Computed values

When SrAl2As2O7 (#155) is calculated with r2SCAN, the magnetic moment is 0.00 Bohr magnetons per atom.
When TaCoOs (P63/mmc) is calculated with r2SCAN, the formation energy is -0.23 eV/atom.
We ran r2SCAN+rVV10 on ordered Ga0.5Al0.5Bi (#122) (face: (2 1 8)) and found that its mean surface energy of the equilibrium morphology is 0.57 J/m², its equilibrium crystal shape (ECS) flatness is 1, its elongation ratio of the Wulff shape is 1.05, its sphericity of the Wulff shape is 0.94 and its nanoparticle formation energy (size 5 nm) is 0.162 eV/atom.
We ran r2SCAN on Ti6AuSb(221) (#200) and found that its surface energy γ is 1.98 J/m².
When X2-Y2SiO5 is calculated with G0W0 from r2SCAN, the calculated fundamental band gap from G₀W₀ is 7.31 eV. In the lab, it shows an optical gap of 6.69 eV (8 K).
We ran r2SCAN on Y3Pd2Au3(001) (#123) and found that its surface energy γ is 1.31 J/m².
We ran r2SCAN on Hf4C2O (#12) and found that its volume per atom is 13.9 Å³ per atom.
We ran NEVPT2 on HgCdPI (#51) and found that its position of the ⁴A_2(⁴F) → ⁴T_1(⁴F) band of Co²⁺ is 0.559 eV and its ⁴T1(P) crystal-field transition energy of divalent cobalt is 2.20 eV.
We ran r2SCAN+rVV10 on CaMgO2 (#59) and found that its volume per atom is 11.5 Å³ per atom.
When the (0001) surface of Zr10Ga3Sb3 (P-62m) is calculated with the study of adsorption in HSE06 (starting from r2SCAN's structures) (remark: on one of two sides that nearly tie), the H adsorption energy (HSE06) is -1.709 eV.
When the (001) surface of GaPSe4 (P-42c) is calculated with r2SCAN+rVV10, the surface energy γ is 0.18 J/m².
When BaCa11(O2)6F12 (P1) is calculated with r2SCAN, the bulk modulus B0 is 89 GPa.
We ran r2SCAN+rVV10 on Cu(NH3)2(C2N3)2 (#14) and found that its bulk modulus B0 is 18 GPa.
We ran r2SCAN on Li5NbO5 (C2/m) and found that its volume per atom is 9.7 Å³ per atom.
When ordered ScSe0.8S0.2 (#87) is calculated with r2SCAN, the formation energy is -1.87 eV/atom.
When the neutral cobalt vacancy in Mn4Co3 (#139) is calculated with r2SCAN, the vacancy-induced change in total magnetic moment is 6.07 Bohr magnetons.
When Cd3ZnO4 (Pmn21) is calculated with HSE06, the volume per atom is 15.1 Å³ per atom.
We ran r2SCAN on the (001) surface of PrPdAu (C2/m) and found that its adsorption energy of CO calculated with the r²SCAN functional is -0.67 eV.
When TlBa16Cu31O32 (#12) is calculated with HSE06, the calculated band gap with SOC is 2.26 eV, the volumetric mass density is 5.99 g/cm³ and the energy above the lowest-energy combination of other phases is 14 meV/atom.
When an aluminum interstitial defect in ordered Sc0.25Ga0.75N (#8) is calculated with r2SCAN, against HSE06's band edges, the deepest defect energy level (above the VBM or below the CBM, whichever is closer) is 0.42 eV.
When Gd3InO (Pm-3m) is calculated with r2SCAN+rVV10, the volumetric mass density is 8.98 g/cm³, the energy above the lowest-energy combination of other phases is -18 meV/atom, the E_coh per atom is 5.25 eV/atom and the density of states at the Fermi energy is 0.39 per eV per atom.
When a nickel interstitial defect in SnWO4 (#52) is calculated with the study of a defect (r2SCAN, against HSE06's band edges), the ΔHf of the defect at EF = E_VBM + Eg/2 in its most favorable growth limit is 0.99 eV and the formation energy of the interstitial with the Fermi level at midgap, referenced to the pure element is 0.57 eV.
When Y2(CN2)3 (C2/m) is calculated with r2SCAN, the volumetric mass density is 3.53 g/cm³, the energy above the lowest-energy combination of other phases is -217 meV/atom and the E_coh per atom is 6.37 eV/atom.
We ran r2SCAN on wurtzite-stannite Cu2CdGeS4 and found that its electronic dielectric permittivity εel (r2SCAN meta-GGA) is 7.52.
When CaHf15Ti16Al16 (#164) is calculated with r2SCAN, the volumetric mass density is 7.40 g/cm³, the energy above the lowest-energy combination of other phases is 57 meV/atom, the E_coh per atom is 5.10 eV/atom and the density of states at the Fermi energy is 0.78 per eV per atom.
When Li2BeGeO4 (#82) is calculated with r2SCAN, the magnetic moment is 0.00 Bohr magnetons per atom.
We ran DD-r2SCANH with spin-orbit coupling on LiCu7Ga8O16 (#1) and found that its calculated band gap is 1.69 eV.
We ran PBEsol on the (001) surface of NbAs (I41md) and found that its surface energy γ is 2.23 J/m².
We ran r2SCAN on a beryllium interstitial defect in ScZr3N (#221) and found that its E_bind (single Be interstitial) is -1.45 eV, its volume occupied by a single inserted Be atom is 10.6 Å3 and its change in total magnetization of the cell upon insertion of one Be atom is 0.00 Bohr magnetons.
When In3Se (#166) is calculated with r2SCAN+rVV10, the volumetric mass density is 6.73 g/cm³, the energy above the lowest-energy combination of other phases is 50 meV/atom, the E_coh per atom is 2.94 eV/atom and the density of states at the Fermi energy is 0.35 per eV per atom.
We ran r2SCAN+rVV10 on the (11-22) surface of TaN (P-62m) and found that its surface energy γ is 3.08 J/m².
When BaRuGa3 (#221) is calculated with r2SCAN, the formation energy is -0.53 eV/atom.